C5H6N2 (P212121): calculated and measured properties

Volume
- calculated, r2SCAN+rVV10: 8.62 Å³/atom
- lab: 9.18 Å³/atom (150 K, diffraction)